DFT results

Compound & Space group & System & Functional & Result & experiment \\
\hline
CdB$_4$O$_7$ & No. 31 & - & HSE06 & theoretical least direct gap 5.40 eV & - \\
W$_{11}$OsAl$_8$O$_{48}$ & No. 1 & - & r²SCAN & bulk modulus 45 GPa & - \\
Al3BO6 & Pnma & - & r²SCAN & density 3.77 g/cm³; energy above competing phases 15 meV/atom; cohesive energy 6.53 eV/atom & - \\
ZnNa$_2$GeO$_4$ & No. 82 & - & HSE06 & theoretical band gap 4.46 eV & - \\
CsGaSe2 & C2/m & - & r²SCAN+rVV10 & density 4.49 g/cm³; energy above competing phases 38 meV/atom; cohesive energy 3.45 eV/atom & - \\
Ca$_8$Ba$_4$H$_{21}$F$_3$ & No. 150 & (10-10)-oriented surface & r²SCAN & ionization energy 5.11 eV & - \\
MgV$_2$Si$_4$O$_{11}$HF & No. 1 & neutral Va$_{\mathrm{Si}}$, Si-rich conditions & r²SCAN+U & formation energy 4.84 eV & - \\
AlPtTa & No. 216 & neutral v$_{\mathrm{Al}}$ & r²SCAN & change of the net moment by a vacancy 2.7 μB & - \\
Co$_4$YB$_4$ & No. 86 & - & r²SCAN & theoretical band gap 0.00 eV & - \\
Sr2Bi2O7 & Imma & - & GGA-PBEsol & volume 15.1 Å³ per atom & - \\
Pa$_3$CsO$_2$N$_4$ & No. 12 & - & r²SCAN+rVV10 & formation energy -2.35 eV per atom & - \\
Ta7C6 & I4/mmm & (112) surface & r²SCAN & surface energy 2.06 J/m² & - \\
SrBaSiO$_4$ & No. 62 & (011)-oriented surface & r²SCAN & surface energy 0.93 J/m² & - \\
Ti$_3$Zn$_2$O$_8$ & No. 166 & - & HSE06 & magnetic moment 0.00 μB per atom & - \\
Au$_3$CuY$_2$Ca$_2$Si$_4$ & No. 164 & - & r²SCAN & magnetic moment 0.00 μB per atom & - \\
PbB$_2$O$_4$ & No. 14 & neutral v$_{\mathrm{O}}$, O-rich conditions & r²SCAN & formation energy 5.85 eV & - \\
Ba6Sr4Ac2Cu3O6N6 & Immm & - & GGA-PBEsol & volume 19.4 Å³ per atom & - \\
ordered GeAs$_{0.5}$P$_{0.5}$ & No. 186 & - & HSE06 & magnetic moment 0.00 μB per atom & - \\
Rb2Mo3O10 & Pnma & - & a learned potential, on slabs that it relaxed and DFT didn't & mean surface energy of the equilibrium shape, from slabs that a learned potential relaxed and DFT didn't 0.32 J/m²; share of the equilibrium shape on its main form of face, from slabs that a learned potential relaxed and DFT didn't 59 %; flatness of the equilibrium shape, from slabs that a learned potential relaxed and DFT didn't 1.26; elongation of the equilibrium shape, from slabs that a learned potential relaxed and DFT didn't 1.7; sphericity of the equilibrium shape, from slabs that a learned potential relaxed and DFT didn't 0.86 & - \\
ZrY$_2$O$_5$ & No. 63 & - & r²SCAN & static dielectric constant 12.2 & - \\
VNa$_2$CsS$_4$ & No. 121 & (101)-oriented surface & r²SCAN & ionization energy 4.39 eV & - \\
Mg2SnO4 & P4122 & - & the study of doping limits (r²SCAN, against HSE06's band edges) & n-type doping limit below the conduction-band bottom 0.12 eV & - \\
Cd7Te6S & R3m & (11-23) surface & r²SCAN & surface energy 0.31 J/m² & - \\
Cd$_2$MgTe$_3$ & No. 9 & - & r²SCAN+rVV10 & binding energy of a hydrogen-like donor 23.6 meV; orbital radius of a hydrogen-like donor 33.2 Å; static permittivity that screens a point charge 9.2 & - \\
Ni$_4$Sr$_3$ & No. 164 & (0001)-oriented surface & RPBE & adsorption energy of H by RPBE -0.52 eV; adsorption energy of CO by RPBE -0.43 eV; adsorption energy of H less that of CO by RPBE -0.09 eV & - \\
Cr$_2$Ba$_5$O$_7$ & No. 71 & (001)-oriented surface & r²SCAN & ionization energy 1.60 eV & - \\
CsNb30C15O6 & P-31m & - & r²SCAN & mean surface energy of the equilibrium shape 0.69 J/m²; share of the equilibrium shape on its main form of face 81 %; flatness of the equilibrium shape 7.69; elongation of the equilibrium shape 1; sphericity of the equilibrium shape 0.49; formation energy of a 5 nm particle -0.839 eV per atom & - \\
Hf$_5$Ga$_2$N$_3$ & No. 166 & - & r²SCAN & density 12.22 g/cm³; energy above competing phases 49 meV/atom; cohesive energy 6.53 eV/atom; states at Fermi level 0.30 per eV per atom & - \\
Co$_2$MnMo & No. 225 & - & r²SCAN & volume 12.7 Å³ per atom & - \\
spinel Al$_2$ZnS$_4$ & - & - & G₀W₀@r²SCAN (with r²SCAN's spin-orbit coupling added) & theoretical least direct gap by G0W0 with spin-orbit coupling 4.01 eV; theoretical excess of the least direct gap over the band gap by G0W0 with spin-orbit coupling 0.00 eV & - \\
Bi$_2$AgCa & No. 129 & neutral v$_{\mathrm{Ag}}$ & r²SCAN+rVV10 & change of the net moment by a vacancy 0.00 μB & - \\
valentinite (Sb$_2$O$_3$) & - & - & HSE06 & theoretical least direct gap 2.91 eV & band gap = 3.32 eV (powder, UV-Vis diffuse reflectance) \\